PBE gives hexagonal CoAg2Sn2 in P-6m2 (remark: doubtful: it includes the strain energy of another functional's geometry) a heat of formation of 0.13 eV per atom.
LDA predicts that the (110) face of monoclinic AgCu2Al3 in P2/m (9.5 Å thin film) (remark: doubtful: it includes the strain energy of another functional's geometry) has a surface energy per unit area of 0.86 J m⁻².
LDA predicts that a 2D form of 2H-lanthanum dibromide (number of layers: 4) has an E_vac − E_F of 4.31 eV.
PBE gives a neutral Li-on-Hg antisite in hexagonal NaLiHg in P-6m2 (vs. pure elements, 36 atoms/cell) an energy of formation of 0.38 eV.
PBE predicts that the (0001) face of β-tin(IV) nitride (8.6 Å thin film) (remark: doubtful: it includes the strain energy of another functional's geometry) has a surface energy per unit area of 1.52 J m⁻².
PET-OMat-S (machine-learned potential) gives monoclinic WMoSeTe3 in Pm (remark: doubtful: it includes the strain energy of another functional's geometry) a heat of formation of -0.27 eV per atom.
HSE06@PBE gives rhombohedral ordered ZnS0.5Se0.5 in R3m a computed minimum vertical band gap of 2.599 eV.
PET-OMat-S+D3(BJ) (machine-learned potential) predicts that a 2D form of rhombohedral cadmium(II) chloride in R-3m (number of layers: 3) has a cleavage energy E_cl of 0.20 J m⁻².
r2SCAN gives a neutral Cu interstitial in monoclinic Ga2AlN3 in Cm (36-atom supercell) a maximum displacement of a host atom from its unrelaxed position of 0.164 angstrom.
LDA predicts that Se substituting for Br in Rb3Cl2Br in P-6m2 (1 in 4) (remark: doubtful: it includes the strain energy of another functional's geometry) has a ΔE_sub of 3.62 eV.
PBEsol gives a neutral S vacancy in beta-NaS in P63/mmc (32-atom cell) a computed max. energy gap near E_F of 1.362 eV and a computed energy of the lowest unoccupied state relative to the highest occupied state of 1.362 eV.
PET-MAD-S 1.6 (machine-learned potential) gives rhombohedral Li7Ag2N3 in R-3m a bulk modulus K of 64 GPa.
PBEsol gives the (001) face of orthorhombic Nb2VSi6 in C222 (19.5 Å thin film) a density of states within about 0.2 eV of the Fermi energy of 0.614 states/eV per atom.
GFN1-xTB (tight binding) predicts that TaSi3C4 in P3m1 has a density of states within about 0.4 eV of the Fermi energy of 0.310 states/eV per atom.
PBEsol predicts that the (11-20) face of rhombohedral ordered In0.2Al0.8P in R3m (5.9 Å thin film) has an average nearest-neighbor distance of 2.359 angstrom, a slab thickness d between the centres of the outermost atoms of 4.672 angstrom and a closest atom–atom distance of 2.319 angstrom.
r2SCAN gives a neutral vacant Pt site in orthorhombic ThPt2Si2 in Immm (25-atom supercell at -1.2% (100) epitaxial strain) a density of states within about 0.4 eV of the Fermi energy of 0.432 states/eV per atom.
optB88-vdW predicts that a neutral Sb interstitial in rhombohedral Sb2Se2Te in R3m (35-atom supercell at +2% equibiaxial strain parallel to (0001), pure elements as reservoirs) (remark: doubtful: it includes the strain energy of another functional's geometry) has an energy of formation of 2.57 eV.
vdW-DF2 predicts that the (100) face of tetragonal SrZnPF in P4/nmm (4.0 Å thin film) has an ionization potential of 4.34 eV.
rVV10 predicts that the (110) face of tetragonal ordered RuGe0.5Si0.5 in P4/mmm (6.3 Å thin film) (remark: doubtful: it includes the strain energy of another functional's geometry) has a surface energy per unit area of 1.51 J m⁻².
r2SCAN predicts that L12 NbCo3 in Pm-3m has a density of states within about 0.4 eV of the Fermi energy of 0.836 states/eV per atom.
SevenNet-l3i5 (machine-learned potential) gives HfMoN2 in P-6m2 a heat of formation of -0.94 eV per atom.
EAM (force field) predicts that the (100) face of monoclinic CoNiCu in C2/m (18.3 Å thin film) has a surface energy per unit area of 1.92 J m⁻².
SevenNet-l3i5 (machine-learned potential) gives orthorhombic YScInN3 in Imm2 a lowest q = 0 optical phonon frequency ν_opt (minus sign if imaginary) of 123.0 1/cm.
PET-OMat-S (machine-learned potential) gives orthorhombic MnCoNi2 in Pmmm (remark: not the ground state) a bulk modulus K of 157 GPa.
r2SCAN gives monoclinic ScAlB2N4 in Pm (remark: doubtful: the cell and its end members may not have kept one structure) a mixing enthalpy with respect to Pmc21 AlBN2 and Pmc21 ScBN2 of 67.69 meV per atom.
PBEsol predicts that SnS in Pnma has a volume per atom of 23.5 Å^3/atom. When it is measured, the volume is 24.54 Å³/atom (diffraction).
PBEsol+D3 predicts that the (110) face of cubic gallium(III) nitride (4.8 Å thin film) has an ionization potential of 5.63 eV. When GaN (P63mc) is measured, the ionisation energy is 7.5 eV (p-type; sum of electron affinity and band gap).
MACE-MPA-0+D3(BJ) (machine-learned potential) predicts that monoclinic HgZn3S2Te2 in Cm has a heat of formation of -0.41 eV per atom.
PBEsol gives a neutral vacant C site (site 1 of 2) in monoclinic ordered Si2.5Ge1.5C in Cm (30-atom supercell) a density of states within about 0.4 eV of the Fermi energy of 0.185 states/eV per atom.
LDA predicts that As on the S site in trigonal In3GaSe3S in P3m1 (1/4 substitution) (remark: doubtful: it includes the strain energy of another functional's geometry) has a ΔE_sub of 1.72 eV.
LDA predicts that P substituting for Te in RhTe2 in Pa-3 (1 in 16) (remark: doubtful: it includes the strain energy of another functional's geometry) has a ΔE_sub of 0.05 eV.
WC predicts that the (010) face of orthorhombic PtPdSi2 in Pmc21 (12.0 Å thin film) has a density of states within about 0.2 eV of the Fermi energy of 0.452 states/eV per atom.